{"compound": "4H-ZnS", "system": "Au_Zn (site 1 of 2), 1 in 16", "method": "DFT (PBE)", "theoretical maximum bandgap in the neighbourhood of the Fermi energy [eV]": 1.489, "theoretical energy gap between occupied and unoccupied states [eV]": 0.000, "measured": "undoped ZnS (4H, P63mc): band gap 3.85 eV"}
{"compound": "WSSe", "system": "Cr_W in a sheet, 8.33% Cr", "method": "LAK", "remark": "doubtful", "theoretical maximum bandgap in the neighbourhood of the Fermi energy [eV]": 1.457, "theoretical energy gap between occupied and unoccupied states [eV]": 1.457}
{"compound": "In2GaN3", "space_group": "P3m1", "system": "neutral Ga_i, 36-atom cell", "method": "DFT-LDA", "remark": "doubtful: the moment doesn't fit the electron count, so bands are partly filled on this k-mesh", "theoretical maximum bandgap in the neighbourhood of the Fermi energy [eV]": 0.322, "theoretical energy gap between occupied and unoccupied states [eV]": 0.000}
{"compound": "PaCl5", "space_group": "C2/c", "method": "hybrid DFT (HSE06)", "theoretical maximum bandgap in the neighbourhood of the Fermi energy [eV]": 3.659, "theoretical energy gap between occupied and unoccupied states [eV]": 3.659}
{"compound": "sphalerite-type CdTe", "system": "Se_Te, 1 in 16", "method": "rVV10", "theoretical maximum bandgap in the neighbourhood of the Fermi energy [eV]": 0.489, "theoretical energy gap between occupied and unoccupied states [eV]": 0.489, "measured": "undoped CdTe (F-43m): band gap 1.56 eV (bulk)"}
{"compound": "ordered Hf0.5Zr0.5O2", "space_group": "P-4m2", "system": "neutral Hf_i, 24-atom cell", "method": "HSE06@PBE", "theoretical maximum bandgap in the neighbourhood of the Fermi energy [eV]": 3.283, "theoretical energy gap between occupied and unoccupied states [eV]": 2.006}
{"compound": "LaN3O6", "space_group": "R3m", "system": "C_N, 6.67% C", "method": "PBEsol+D3", "theoretical maximum bandgap in the neighbourhood of the Fermi energy [eV]": 2.033, "theoretical energy gap between occupied and unoccupied states [eV]": 0.000}
{"compound": "rhombohedral BiFeO3", "space_group": "R3c", "system": "Mn substituting for Fe, 1 in 6", "method": "hybrid DFT (HSE06)", "theoretical maximum bandgap in the neighbourhood of the Fermi energy [eV]": 2.652, "theoretical energy gap between occupied and unoccupied states [eV]": 2.652, "total magnetic moment per cell [Bohr magnetons]": 1, "maximum atom-resolved spin moment [Bohr magnetons]": 3.928}
{"compound": "α-cristobalite SiO2", "space_group": "P43212", "system": "neutral Si interstitial, 24-atom cell", "method": "PW91", "theoretical maximum bandgap in the neighbourhood of the Fermi energy [eV]": 2.275, "theoretical energy gap between occupied and unoccupied states [eV]": 1.777, "measured": "undoped SiO2 (phase not stated): band gap 9.0 eV (indirect)"}
{"compound": "HfSn3O8", "space_group": "Pmmm", "system": "neutral Sn vacancy (site 3 of 3), 24-atom cell", "method": "DFT (PBE)", "theoretical maximum bandgap in the neighbourhood of the Fermi energy [eV]": 1.706, "theoretical energy gap between occupied and unoccupied states [eV]": 0.000}
{"compound": "epsilon-InSe", "space_group": "P-6m2", "system": "Bi substituting for Se (site 1 of 2), 6.25% Bi", "method": "HSEsol", "theoretical maximum bandgap in the neighbourhood of the Fermi energy [eV]": 0.508, "theoretical energy gap between occupied and unoccupied states [eV]": 0.000, "measured": "undoped InSe (P-6m2): band gap 1.31 eV (4 K, near-band-edge photoluminescence peak)"}
{"compound": "ordered SnSe1.75S0.25", "space_group": "P3m1", "system": "Sb_Se (site 3 of 3), 1 in 21", "method": "r2SCAN+rVV10", "theoretical maximum bandgap in the neighbourhood of the Fermi energy [eV]": 0.219, "theoretical energy gap between occupied and unoccupied states [eV]": 0.187}
{"compound": "ordered Ga0.25Al0.75N", "space_group": "R-3m", "method": "DFT (PBE)", "theoretical maximum bandgap in the neighbourhood of the Fermi energy [eV]": 2.910, "theoretical energy gap between occupied and unoccupied states [eV]": 2.910, "measured": "Ga0.25Al0.75N (alloy, wurtzite, P63mc): band gap 5.25 eV (film, 300 K, deep-UV photoluminescence)"}
{"compound": "In3GaTeSe3", "space_group": "P3m1", "system": "neutral O_i, 32-atom cell", "method": "DFT-LDA", "theoretical maximum bandgap in the neighbourhood of the Fermi energy [eV]": 0.302, "theoretical energy gap between occupied and unoccupied states [eV]": 0.302}
{"compound": "ordered CdS0.5Te0.5", "space_group": "P3m1", "system": "under +3% of biaxial strain in the (0001) plane (on the ordered crystal's own axes)", "method": "DFT (r2SCAN)", "theoretical maximum bandgap in the neighbourhood of the Fermi energy [eV]": 0.548, "theoretical energy gap between occupied and unoccupied states [eV]": 0.548}
{"compound": "Cd3ZnSe4", "space_group": "P3m1", "system": "Ga substituting for Cd (site 1 of 3), 1 in 12", "method": "DFT (PBE)", "theoretical maximum bandgap in the neighbourhood of the Fermi energy [eV]": 0.528, "theoretical energy gap between occupied and unoccupied states [eV]": 0.000}
{"compound": "CdMgZn2Se2Te2", "space_group": "Cmm2", "system": "neutral Mg_Zn, 32-atom cell", "method": "DFT (PBE)", "theoretical maximum bandgap in the neighbourhood of the Fermi energy [eV]": 0.970, "theoretical energy gap between occupied and unoccupied states [eV]": 0.970}
{"compound": "ordered AlP0.75Sb0.25", "space_group": "R3m", "method": "hybrid DFT (HSE06)", "theoretical maximum bandgap in the neighbourhood of the Fermi energy [eV]": 0.785, "theoretical energy gap between occupied and unoccupied states [eV]": 0.785}
{"compound": "fergusonite YNbO4", "system": "N_O (4-fold site), 6.25% N", "method": "HSE06@PBE", "theoretical maximum bandgap in the neighbourhood of the Fermi energy [eV]": 2.854, "theoretical energy gap between occupied and unoccupied states [eV]": 1.976, "total magnetic moment per cell [Bohr magnetons]": 1, "maximum atom-resolved spin moment [Bohr magnetons]": 0.239, "measured": "undoped YNbO4 (monoclinic fergusonite, C2/c): band gap 4.56 eV (powder, 300 K, diffuse reflectance)"}
{"compound": "Bi2Sb2SeTe5", "space_group": "Cm", "method": "hybrid DFT (HSE06)", "theoretical maximum bandgap in the neighbourhood of the Fermi energy [eV]": 0.363, "theoretical energy gap between occupied and unoccupied states [eV]": 0.363}
{"compound": "PbSb2O6-type SrSb2O6", "method": "DFT (PBEsol)", "theoretical maximum bandgap in the neighbourhood of the Fermi energy [eV]": 2.908, "theoretical energy gap between occupied and unoccupied states [eV]": 2.908, "measured": "band gap 5.0 eV (powder, optical)"}
{"compound": "Pb2ZrTiO6", "space_group": "Pmm2", "system": "neutral Zr_Pb, 30-atom cell", "method": "PBE0", "theoretical maximum bandgap in the neighbourhood of the Fermi energy [eV]": 2.958, "theoretical energy gap between occupied and unoccupied states [eV]": 1.103, "maximum atom-resolved spin moment [Bohr magnetons]": 0.553}
{"compound": "Ga4SeS3", "space_group": "P3m1", "system": "Cl substituting for S (site 2 of 3), 1 in 12", "method": "PBE+D3", "remark": "doubtful: the moment doesn't fit the electron count, so bands are partly filled on this k-mesh", "theoretical maximum bandgap in the neighbourhood of the Fermi energy [eV]": 0.705, "theoretical energy gap between occupied and unoccupied states [eV]": 0.000}
{"compound": "HfSiO4", "space_group": "F-43m", "system": "neutral V_Hf, 24-atom cell", "method": "HSE06@PBE", "remark": "doubtful", "theoretical maximum bandgap in the neighbourhood of the Fermi energy [eV]": 3.008, "measured": "undoped HfSiO4 (amorphous): band gap 6.0 eV"}
{"compound": "ZnSnO3", "space_group": "R32", "system": "neutral Zn vacancy, 40-atom cell", "method": "DFT (r2SCAN)", "theoretical maximum bandgap in the neighbourhood of the Fermi energy [eV]": 1.688, "theoretical energy gap between occupied and unoccupied states [eV]": 0.136, "measured": "undoped ZnSnO3 (R-3): band gap 3.7 eV (powder, optical absorption)"}
{"compound": "RbH2CdOI3", "space_group": "Cc", "method": "HSE06@PBE", "theoretical maximum bandgap in the neighbourhood of the Fermi energy [eV]": 3.671, "theoretical energy gap between occupied and unoccupied states [eV]": 3.671}
{"compound": "HfZrN2O", "space_group": "Cm", "system": "neutral V_N (site 4 of 6), 30-atom cell", "method": "DFT-LDA", "theoretical maximum bandgap in the neighbourhood of the Fermi energy [eV]": 1.012, "theoretical energy gap between occupied and unoccupied states [eV]": 0.000}
{"compound": "ordered AlSe0.5S0.5", "space_group": "P-6m2", "method": "PBE+D3", "theoretical maximum bandgap in the neighbourhood of the Fermi energy [eV]": 1.219, "theoretical energy gap between occupied and unoccupied states [eV]": 1.219}
{"compound": "ZrSnS2Se2", "space_group": "P3m1", "system": "neutral Se_S (next to 3 Zr), 24-atom cell", "method": "r2SCAN+rVV10", "theoretical maximum bandgap in the neighbourhood of the Fermi energy [eV]": 0.603, "theoretical energy gap between occupied and unoccupied states [eV]": 0.603}
{"compound": "B1 CsI", "system": "Br_I, 1 in 16", "method": "DFT (PBEsol)", "theoretical maximum bandgap in the neighbourhood of the Fermi energy [eV]": 3.902, "theoretical energy gap between occupied and unoccupied states [eV]": 3.902, "measured": "undoped CsI (Pm-3m): band gap 6.2 eV"}
{"compound": "PbMg3Se2Te2", "space_group": "R3m", "system": "Ag_Mg (site 1 of 3), 1 in 12", "method": "rSCAN", "theoretical maximum bandgap in the neighbourhood of the Fermi energy [eV]": 0.955, "theoretical energy gap between occupied and unoccupied states [eV]": 0.000}
{"compound": "AlGaN2", "space_group": "Cm", "system": "neutral Ga vacancy, under -1% of biaxial strain in the (11-20) plane, 32-atom cell", "method": "HSE06@PBE", "theoretical maximum bandgap in the neighbourhood of the Fermi energy [eV]": 2.456, "theoretical energy gap between occupied and unoccupied states [eV]": 0.877, "total magnetic moment per cell [Bohr magnetons]": 3, "maximum atom-resolved spin moment [Bohr magnetons]": 0.228}